Simulation summary

Within LDA, CsCl-type CsBr is found to have a B_0 of 21 GPa. Measurements on it find a bulk modulus of 16 GPa (cubic, 293 K, polycrystalline average calculated from single-crystal elastic data).
CsCl-type RhIn was studied in PET-OMAD-S (machine-learned potential), where its B_0 equals 157 GPa.
Within r²SCAN, TaRuN [P4/nmm] is found to have a D(E) averaged from about 0.2 eV below to about 0.2 eV above E_F of 0.558 states/eV per atom, an orientationally averaged unscreened plasma frequency of 5.003 eV, an in-plane Drude plasma frequency of 5.976 eV, a c-axis unscreened plasma energy of 1.908 eV, a (ρλ)_avg over directions of 11.29 10⁻¹⁶ Ω m² and an in-plane ρλ product of 8.232 10⁻¹⁶ Ω m².
Within PET-OMAD-S (machine-learned potential), MgPb3S4 [Pm-3m] is found to have a V/N of 24.1 Å3/atom.
HfNbC2 [I4_1/amd] was studied in r²SCAN, where its B_0 equals 280 GPa.
Within PBEsol, zinc-blende BP [F-43m] is found to have a harmonic mean of the directional hole effective masses of 0.279 m_e, an isotropic shear modulus μ (Hill approximation) of 163.3 GPa, a Young's modulus E in the Hill approximation of 370.7 GPa, an elastic modulus C11 of 346.3 GPa and an elastic modulus C12 of 80.86 GPa. Experiment gives it a shear modulus of 136 GPa, a Young's modulus of 324 GPa, a C11 of 354 GPa (single crystal, picosecond interferometry at room temperature) and a C12 of 83 GPa (single crystal, picosecond interferometry at room temperature).
Within LDA, Sc4Se3N [Pm-3m] (remark: doubtful: it includes the strain energy of another functional's geometry) is found to have a mixing energy relative to ScSe and ScN in the Fm-3m structure of 343.3 meV/atom.
Within PBE, MgGeP2 [R-3m] is found to have a D(E) averaged from about 0.2 eV below to about 0.2 eV above E_F of 0.489 states/eV per atom and a mean Fermi velocity ⟨v_F⟩ of 5.626 10⁵ m/s.
Within HSE06@PBE, alpha-quartz SiO2 [P3_121] (-1.2% (0001) biaxial strain) is found to have a calculated energy band gap of 7.74 eV. Measurements on SiO2 (P3221) find an optical gap of 8.5 eV (the onset of absorption, not the exciton's peak, at 80 K, by optical absorption, on a single crystal).
TaAl3 [I4/mmm] (keeping the HfAl3 lattice) was studied in vdW-DF-C09, where its calculated energy band gap equals 0.00 eV. Experimentally, unstrained TaAl3 (I4/mmm) has a band gap of 0 eV (metallic, no gap).
gamma-CuTi-type TiAg (+3% (001) biaxial strain) was studied in r²SCAN, where its V/N equals 17.5 Å3/atom. In the lab, unstrained TiAg (P4/mmm) shows a volume of 17.17 Å³/atom (diffraction).
WTiCSi [Pmm2] was studied in r²SCAN, where its V/N equals 13.2 Å3/atom.
Cs2SnBr5Cl [I4mm] was studied in r²SCAN (remark: doubtful), where its harmonic mean of the directional hole effective masses equals 1.246 m_e.
GaAlAs2 [R-3m] was studied in PET-OMAD-S (machine-learned potential), where its V/N equals 18.4 Å3/atom.
Within r2SCAN+rVV10, Heusler HfNi2Al [Fm-3m] (keeping the HfNi2Ga lattice) is found to have a magnetic moment of 0.00 μB per atom.
PtBi [P6_3/mmc] (keeping the PtSn lattice) was studied in r²SCAN, where its D(E) averaged from about 0.2 eV below to about 0.2 eV above E_F equals 0.404 states/eV per atom.
InGaN2 [P-4m2] was studied in PBEsol, where its θ_D from the mean sound velocity equals 468.5 K.
Within GW (G0W0@PBE), cristobalite-type BAsO4 [I-4] (at 9 GPa) is found to have a calculated energy band gap of 7.78 eV.
Within PET-OMAD-S (machine-learned potential), D022 TaNi3 [I4/mmm] (remark: without LO-TO splitting) is found to have a highest optical phonon frequency at Γ of 244 cm^-1.
tetragonal WB was studied in r²SCAN, where its D(E) averaged from about 0.2 eV below to about 0.2 eV above E_F equals 0.287 states/eV per atom.
LiI [Fm-3m] was studied in MACE-MPA-0 (machine-learned potential), where its V/N equals 27.7 Å3/atom. Measurements on LiI (Fm-3m) find a volume of 27.00 Å³/atom (diffraction).
Within HSE06@PBE, AlBAs2 [P-4m2] is found to have a calculated E_g (direct) of 1.376 eV.
Within LDA, β′-TiNi2Al is found to have a ΔE_f of -0.67 eV per atom.
Within EAM (force field), bcc Na (+1% (110) biaxial strain) is found to have an elastic strain energy of 0.345 meV/atom and a mean in-plane normal stress in the tension-positive convention of 0.138 GPa.